{"formula": "ordered AlSb0.5P0.5", "sg": "No. 115", "xc": "PBEsol", "mean lattice thermal conductivity at 300 K [W/(m K)]": 31.71, "lattice thermal conductivity across the c axis at 300 K [W/(m K)]": 35.45, "mean lattice thermal conductivity at 300 K with a single isotope of each element [W/(m K)]": 32.44}
{"formula": "3C-carborundum", "case": "at p = 6 GPa", "experiment": "SiC (β (3C), F-43m) at ambient pressure: thermal conductivity 490 W/(m K) (single crystal, 300 K)", "xc": "PET-OMat-S (machine-learned potential)", "mean lattice thermal conductivity at 300 K [W/(m K)]": 498.5, "mean lattice thermal conductivity at 300 K with a single isotope of each element [W/(m K)]": 588.9}
{"formula": "ordered In0.5Ga0.5N", "sg": "No. 115", "xc": "PET-MAD-S 1.6 (machine-learned potential)", "mean lattice thermal conductivity at 300 K [W/(m K)]": 95.70, "lattice thermal conductivity across the c axis at 300 K [W/(m K)]": 104.9, "lattice thermal conductivity along the c axis at 300 K [W/(m K)]": 77.29, "mean lattice thermal conductivity at 300 K with a single isotope of each element [W/(m K)]": 102.6}
{"formula": "marcasite ferrous disulfide", "case": "uniaxially strained by +3% along [001]", "experiment": "unstrained FeS2 (pyrite, Pa-3): thermal conductivity 38.9 W/(m K) (single crystal, 295 K)", "xc": "PET-OMAD-S+D3(BJ) (machine-learned potential)", "mean lattice thermal conductivity at 300 K [W/(m K)]": 63.66, "mean lattice thermal conductivity at 300 K with a single isotope of each element [W/(m K)]": 67.87}
{"formula": "zinc blende boron monophosphide", "case": "at p = 8 GPa", "experiment": "BP (F-43m) at ambient pressure: thermal conductivity 350 W/(m K) (300 K)", "xc": "PET-MAD-S 1.6 (machine-learned potential)", "mean lattice thermal conductivity at 300 K [W/(m K)]": 566.2, "mean lattice thermal conductivity at 300 K with a single isotope of each element [W/(m K)]": 632.4}
{"formula": "zinc-blende GaAs", "sg": "F-43m", "case": "at 2 GPa", "experiment": "GaAs (zincblende, F-43m) at ambient pressure: thermal conductivity 0.45 W/(cm K), or 45 W/(m K) (300 K)", "xc": "PBEsol", "mean lattice thermal conductivity at 300 K [W/(m K)]": 41.34, "mean lattice thermal conductivity at 300 K with a single isotope of each element [W/(m K)]": 42.32}
{"formula": "zinc-blende AlP", "sg": "F-43m", "experiment": "thermal conductivity 0.9 W/(cm K), or 90 W/(m K) (zincblende)", "xc": "PBEsol", "mean lattice thermal conductivity at 300 K [W/(m K)]": 86.41, "mean lattice thermal conductivity at 300 K with a single isotope of each element [W/(m K)]": 86.41}
{"formula": "rock salt calcium monoselenide", "case": "at p = 6 GPa", "xc": "PET-OMAD-S (machine-learned potential)", "mean lattice thermal conductivity at 300 K [W/(m K)]": 26.86, "mean lattice thermal conductivity at 300 K with a single isotope of each element [W/(m K)]": 29.38}
{"formula": "MgS2", "sg": "No. 205", "xc": "PET-OMAD-S (machine-learned potential)", "mean lattice thermal conductivity at 300 K [W/(m K)]": 9.505, "mean lattice thermal conductivity at 300 K with a single isotope of each element [W/(m K)]": 9.688}
{"formula": "normal spinel magnesium aluminium oxide", "experiment": "thermal conductivity 14.6 W/(m K) (spinel, 300 K)", "xc": "PET-OMAD-S (machine-learned potential)", "mean lattice thermal conductivity at 300 K [W/(m K)]": 30.62, "mean lattice thermal conductivity at 300 K with a single isotope of each element [W/(m K)]": 31.02}
{"formula": "antifluorite dilithium telluride", "xc": "PET-OMAD-S+D3(BJ) (machine-learned potential)", "mean lattice thermal conductivity at 300 K [W/(m K)]": 9.871, "mean lattice thermal conductivity at 300 K with a single isotope of each element [W/(m K)]": 10.65}
{"formula": "Al3PSb2", "sg": "No. 119", "case": "applied [001]–[100] shear of +1.12%", "xc": "PET-MAD-S 1.6+D3(BJ) (machine-learned potential)", "mean lattice thermal conductivity at 300 K [W/(m K)]": 28.41, "lattice thermal conductivity across the c axis at 300 K [W/(m K)]": 31.51, "mean lattice thermal conductivity at 300 K with a single isotope of each element [W/(m K)]": 28.93}
{"formula": "SrZn2N2", "sg": "No. 164", "xc": "PET-OMAD-S (machine-learned potential)", "mean lattice thermal conductivity at 300 K [W/(m K)]": 8.649, "lattice thermal conductivity across the c axis at 300 K [W/(m K)]": 8.492, "lattice thermal conductivity along the c axis at 300 K [W/(m K)]": 8.963, "mean lattice thermal conductivity at 300 K with a single isotope of each element [W/(m K)]": 8.875}
{"formula": "hexagonal lanthanum trichloride", "case": "(0001)-plane biaxial strain: -1.5%", "xc": "PET-OMat-S (machine-learned potential)", "mean lattice thermal conductivity at 300 K [W/(m K)]": 1.925, "lattice thermal conductivity across the c axis at 300 K [W/(m K)]": 1.617, "lattice thermal conductivity along the c axis at 300 K [W/(m K)]": 2.540, "mean lattice thermal conductivity at 300 K with a single isotope of each element [W/(m K)]": 1.938}
{"formula": "C", "sg": "Fd-3m", "case": "-0.8% biaxial strain in the (001) plane", "experiment": "unstrained C (Fd-3m): thermal conductivity 2200 W/(m K) (300 K); unstrained C (diamond, Fd-3m): thermal conductivity 2000 W/(m K) (293 K)", "xc": "PET-OMat-S (machine-learned potential)", "mean lattice thermal conductivity at 300 K [W/(m K)]": 2356, "lattice thermal conductivity across the c axis at 300 K [W/(m K)]": 2357, "lattice thermal conductivity along the c axis at 300 K [W/(m K)]": 2354, "mean lattice thermal conductivity at 300 K with a single isotope of each element [W/(m K)]": 3329}
{"formula": "CdCl2-type cadmium dibromide", "xc": "PET-OMAD-S+D3(BJ) (machine-learned potential)", "mean lattice thermal conductivity at 300 K [W/(m K)]": 1.874, "lattice thermal conductivity across the c axis at 300 K [W/(m K)]": 2.363, "lattice thermal conductivity along the c axis at 300 K [W/(m K)]": 0.894, "mean lattice thermal conductivity at 300 K with a single isotope of each element [W/(m K)]": 1.881}
{"formula": "zinc blende indium monophosphide", "experiment": "thermal conductivity 70 W/(m K) (zincblende, 298 K)", "xc": "PBEsol", "mean lattice thermal conductivity at 300 K [W/(m K)]": 66.41, "mean lattice thermal conductivity at 300 K with a single isotope of each element [W/(m K)]": 67.16}
{"formula": "4H-zinc monosulfide", "case": "starting from the P63mc structure", "experiment": "ZnS (cubic, F-43m): thermal conductivity 27 W/(m K) (single crystal, undoped); ZnS (phase not stated): thermal conductivity 27 W/(m K) (grade ZnS(m)); ZnS (wurtzite, P63mc): thermal conductivity 27 W/(m K) (in the basal plane)", "xc": "PET-MAD-S 1.6 (machine-learned potential)", "mean lattice thermal conductivity at 300 K [W/(m K)]": 35.48, "lattice thermal conductivity across the c axis at 300 K [W/(m K)]": 36.03, "lattice thermal conductivity along the c axis at 300 K [W/(m K)]": 34.37, "mean lattice thermal conductivity at 300 K with a single isotope of each element [W/(m K)]": 39.45}
{"formula": "NiSi3P4", "sg": "No. 121", "case": "(001)-plane biaxial strain: +1%", "experiment": "unstrained NiSi3P4 (I-42m): thermal conductivity 10 W/(m K) (polycrystal, 300 K, PPMS thermal transport option)", "xc": "PET-MAD-S 1.6+D3(BJ) (machine-learned potential)", "mean lattice thermal conductivity at 300 K [W/(m K)]": 27.23, "lattice thermal conductivity across the c axis at 300 K [W/(m K)]": 28.50, "lattice thermal conductivity along the c axis at 300 K [W/(m K)]": 24.70, "mean lattice thermal conductivity at 300 K with a single isotope of each element [W/(m K)]": 27.99}
{"formula": "boron nitride", "sg": "No. 216", "experiment": "thermal conductivity 6 W/(cm K) (cubic, polycrystal)", "xc": "PBEsol", "mean lattice thermal conductivity at 300 K [W/(m K)]": 889.9, "mean lattice thermal conductivity at 300 K with a single isotope of each element [W/(m K)]": 1877}
{"formula": "iron diarsenide", "sg": "No. 58", "case": "uniaxially strained by +1.5% along [100]", "xc": "PET-MAD-S 1.6 (machine-learned potential)", "mean lattice thermal conductivity at 300 K [W/(m K)]": 34.37, "mean lattice thermal conductivity at 300 K with a single isotope of each element [W/(m K)]": 34.64}
{"formula": "ordered BeSe0.5S0.5", "sg": "No. 115", "case": "4:4 superlattice", "xc": "PET-OMAD-S (machine-learned potential)", "mean lattice thermal conductivity at 300 K [W/(m K)]": 62.98, "lattice thermal conductivity across the c axis at 300 K [W/(m K)]": 76.50, "lattice thermal conductivity along the c axis at 300 K [W/(m K)]": 35.95, "mean lattice thermal conductivity at 300 K with a single isotope of each element [W/(m K)]": 89.32}
{"formula": "BeCdSSe", "sg": "No. 156", "case": "(0001)-plane biaxial strain: -2.4%", "xc": "PBEsol", "remark": "doubtful", "mean lattice thermal conductivity at 300 K [W/(m K)]": 4.007, "lattice thermal conductivity across the c axis at 300 K [W/(m K)]": 4.524, "mean lattice thermal conductivity at 300 K with a single isotope of each element [W/(m K)]": 4.048}
{"formula": "α-dilithium oxide", "case": "(111)-plane biaxial strain: +2.4%", "xc": "PET-OMat-S (machine-learned potential)", "mean lattice thermal conductivity at 300 K [W/(m K)]": 13.89, "lattice thermal conductivity across the c axis at 300 K [W/(m K)]": 12.72, "lattice thermal conductivity along the c axis at 300 K [W/(m K)]": 16.23, "mean lattice thermal conductivity at 300 K with a single isotope of each element [W/(m K)]": 14.20}
{"formula": "ordered BeSe0.125S0.875", "sg": "No. 216", "xc": "PBEsol", "mean lattice thermal conductivity at 300 K [W/(m K)]": 74.16, "mean lattice thermal conductivity at 300 K with a single isotope of each element [W/(m K)]": 88.76}
{"formula": "rock salt burnt lime", "experiment": "thermal conductivity 14 W/(m K) (ceramic, pore-free)", "xc": "PBEsol", "mean lattice thermal conductivity at 300 K [W/(m K)]": 26.27, "mean lattice thermal conductivity at 300 K with a single isotope of each element [W/(m K)]": 27.37}
{"formula": "rutile-type zinc(II) fluoride", "xc": "PET-MAD-S 1.6 (machine-learned potential)", "mean lattice thermal conductivity at 300 K [W/(m K)]": 7.276, "lattice thermal conductivity across the c axis at 300 K [W/(m K)]": 6.484, "lattice thermal conductivity along the c axis at 300 K [W/(m K)]": 8.861, "mean lattice thermal conductivity at 300 K with a single isotope of each element [W/(m K)]": 7.352}
{"formula": "wurtzite zinc monoxide", "case": "(0001)-plane biaxial strain: -1.6%", "experiment": "unstrained ZnO (P63mc): thermal conductivity 54 W/(m K) (300 K, handbook value), thermal conductivity 55 W/(m K) (along c, 295 K, time-domain thermoreflectance); unstrained ZnO (wurtzite, P63mc): thermal conductivity 60 W/(m K) (in the basal plane)", "xc": "PET-MAD-S 1.6 (machine-learned potential)", "mean lattice thermal conductivity at 300 K [W/(m K)]": 55.49, "lattice thermal conductivity across the c axis at 300 K [W/(m K)]": 49.70, "lattice thermal conductivity along the c axis at 300 K [W/(m K)]": 67.07, "mean lattice thermal conductivity at 300 K with a single isotope of each element [W/(m K)]": 62.96}
{"formula": "T2-MgAl2C2", "case": "at p = 4 GPa", "xc": "PET-OMat-S (machine-learned potential)", "mean lattice thermal conductivity at 300 K [W/(m K)]": 20.84, "lattice thermal conductivity across the c axis at 300 K [W/(m K)]": 22.50, "lattice thermal conductivity along the c axis at 300 K [W/(m K)]": 17.50, "mean lattice thermal conductivity at 300 K with a single isotope of each element [W/(m K)]": 21.55}
{"formula": "ordered Sc0.5In0.5N", "sg": "No. 160", "case": "at p = 2.5 GPa", "xc": "PET-MAD-S 1.6 (machine-learned potential)", "mean lattice thermal conductivity at 300 K [W/(m K)]": 64.33, "lattice thermal conductivity across the c axis at 300 K [W/(m K)]": 74.41, "lattice thermal conductivity along the c axis at 300 K [W/(m K)]": 44.18, "mean lattice thermal conductivity at 300 K with a single isotope of each element [W/(m K)]": 64.66}
{"formula": "CaCd2P2", "sg": "P-3m1", "xc": "PET-OMat-S (machine-learned potential)", "mean lattice thermal conductivity at 300 K [W/(m K)]": 2.553, "lattice thermal conductivity across the c axis at 300 K [W/(m K)]": 2.726, "lattice thermal conductivity along the c axis at 300 K [W/(m K)]": 2.209, "mean lattice thermal conductivity at 300 K with a single isotope of each element [W/(m K)]": 2.585}
{"formula": "cadmium diarsenide", "sg": "No. 98", "case": "at p = 0.5 GPa", "xc": "PET-MAD-S 1.6 (machine-learned potential)", "mean lattice thermal conductivity at 300 K [W/(m K)]": 3.153, "lattice thermal conductivity across the c axis at 300 K [W/(m K)]": 2.497, "lattice thermal conductivity along the c axis at 300 K [W/(m K)]": 4.466, "mean lattice thermal conductivity at 300 K with a single isotope of each element [W/(m K)]": 3.173}